We ran WC on ordered Mg2Sn0.5Si0.5O4 in P3m1, No. 156 (remark: doubtful: it includes the strain energy of another functional's geometry) and found that its E_f is -2.57 eV atom⁻¹.
We ran HSE06 on LiZnFeO3 in C2 and found that its computed band gap E_g is 3.25 eV.
When Nb5B6 in Cmmm (-1.6% biaxial strain in the (100) plane) is calculated with r²SCAN, the average volume per atom is 10.5 Å^3/atom.
When Pb4HgSe5 in I4/mmm, No. 139 is calculated with PBEsol, the E_f is -0.43 eV atom⁻¹.
When Cr2Mn3Al in P4/mmm, No. 123 (under an applied pressure of 7.5 GPa) is calculated with rMS-RPBEl, the average DOS within approximately ±0.2 eV of the Fermi level is 0.479 states/eV per atom.
We ran PET-MAD-S 1.6 (machine-learned potential) on ordered CuGaSe0.5Te1.5 in Amm2, No. 38 and found that its v_t (polycrystal) is 1.988 km/s and its Debye temperature Θ_D from the average sound velocity is 223.1 K.
When Ti4CoRh in P4/mmm, No. 123 is calculated with r²SCAN, the density ρ is 6.660 g/cm^3, the ⟨d_NN⟩ is 2.630 Å, the lattice parameter a is 3.013 Å, the c-axis length is 9.706 Å and the Rh-site bond length averaged over the 12 nearest neighbours is 2.782 Å.
We ran r²SCAN on Y5Ti3N8 in R-3m, No. 166 (-1.6% [1-100] uniaxial strain) and found that its computed band gap E_g is 0.00 eV.
When MgV2O4 in I41/amd (at 5 GPa) is calculated with SCAN, the highest spin moment of any atom is 1.742 μB. In the lab, MgV2O4 (I41/amd) at ambient pressure shows an ordered moment of 0.7 μB (for V, neutron diffraction).
We ran MS2 on Mn2RuGa in P4/mmm, No. 123 (remark: not the ground state) and found that its average DOS within approximately ±0.2 eV of the Fermi level is 0.708 states/eV per atom, its Fermi velocity averaged over the Fermi surface is 3.534 10⁵ m/s, its spin polarization P close to the Fermi level is 14.51 % and its highest spin moment of any atom is 2.304 μB.
We ran r²SCAN on Cu4Al in I4/m, No. 87 and found that its density ρ is 7.812 g/cm^3, its ⟨d_NN⟩ is 2.556 Å, its lattice parameter a is 5.764 Å, its c-axis length is 3.597 Å and its Cu-site bond length averaged over the 12 nearest neighbours is 2.566 Å.
We ran HISS on AuIn2 in Fm-3m, No. 225 (+1.5% [111] uniaxial strain, lateral dimensions fixed) and found that its average DOS within approximately ±0.2 eV of the Fermi level is 0.298 states/eV per atom and its Fermi velocity averaged over the Fermi surface is 14.22 10⁵ m/s.
We ran PET-OMAD-S+D3(BJ) (machine-learned potential) on Cs2HI in P4/mbm, No. 127 (+1% equibiaxial strain in (001)) and found that its strain energy E_s is 0.581 meV per atom and its half-trace of the in-plane stress tensor (compression negative) is 0.246 GPa.
We ran LDA on scheelite-type ZrGeO4 (remark: doubtful) and found that its harmonic mean of the directional hole effective masses is 1.464 m_e.
When Mn3Ge in P63/mmc, No. 194 (+1.6% [1-100] uniaxial strain) is calculated with r²SCAN, the magnetic moment per atom is 1.41 μB per atom. Experiment gives unstrained Mn3Ge (D0_22, I4/mmm) a saturation moment per atom of 0.23 μB (298 K, composition Mn3.4Ge).
When Hf4CdGaN2 in P-6m2, No. 187 is calculated with WC (remark: doubtful: it includes the strain energy of another functional's geometry), the E_f is -1.26 eV atom⁻¹.
When C14H26NiO6 in P-1 is calculated with HISS (remark: doubtful), the harmonic mean of the directional hole effective masses is 4.236 m_e.
We ran r²SCAN on Cs2Cu2CrTe4 in C2/m, No. 12 and found that its average volume per atom is 30.5 Å^3/atom.
We ran r²SCAN on ordered NaMg0.5Zn0.5F3 in R3, No. 146 (remark: doubtful) and found that its harmonic mean of the directional hole effective masses is 6.824 m_e.
When IrNiAg3Ru2 in Cm, No. 8 is calculated with PBEsol+DMFT, the computed band gap E_g is 0.00 eV.
When Sc5NiAg4 in P4/mmm, No. 123 is calculated with r²SCAN, the lattice parameter a is 3.304 Å, the c-axis length is 17.41 Å, the density ρ is 6.246 g/cm^3 and the ⟨d_NN⟩ is 2.894 Å.
When ordered Cd0.5Mg0.5Se0.75Te0.25 in P3m1, No. 156 is calculated with r²SCAN, the E_f is -1.03 eV atom⁻¹.
When In2Au4SbBi in Fmmm is calculated with r²SCAN (remark: doubtful: it relaxed to a cell whose proportions differ from the given one's by over 8%), the average DOS within approximately ±0.2 eV of the Fermi level is 0.445 states/eV per atom.
We ran LDA on ordered PbSe0.4S0.4Te0.2 in Immm, No. 71 and found that its computed smallest valence-to-conduction band gap at the same k-point is 0.165 eV.
When BaAs in P-6m2, No. 187 is calculated with LDA, the E_f is -1.03 eV atom⁻¹.
We ran PBEsol on Ca8Ni3Pt in Pm, No. 6 (-2.4% [001] uniaxial strain) and found that its average volume per atom is 27.7 Å^3/atom.
We ran SevenNet-l3i5 (machine-learned potential) on Pb4HgSeTe4 in I4/mmm, No. 139 and found that its average volume per atom is 33.8 Å^3/atom.
We ran r²SCAN on Ge6SSe2Te3 in C2/m, No. 12 and found that its E_f is -0.05 eV atom⁻¹.
When Cu2MnGeS4 in I-42m (+1% biaxial strain in the (001) plane) is calculated with r²SCAN, the magnetic moment per atom is 0.62 μB per atom.
We ran HSE06 on YbRuS3 in Pnma, No. 62 and found that its computed band gap E_g is 0.00 eV.
When C14H14N4O4 in P-1, No. 2 (under an applied pressure of 0.5 GPa) is calculated with HSE06+D3, the distance from hydrogen to the furthest atom in its first coordination sphere is 1.093 Å and the ΔV/V is -3.371 %.
We ran r²SCAN on ordered Ba3Si0.5Ge0.5O in I-42m, No. 121 (-3% [110] uniaxial strain) and found that its average volume per atom is 30.3 Å^3/atom.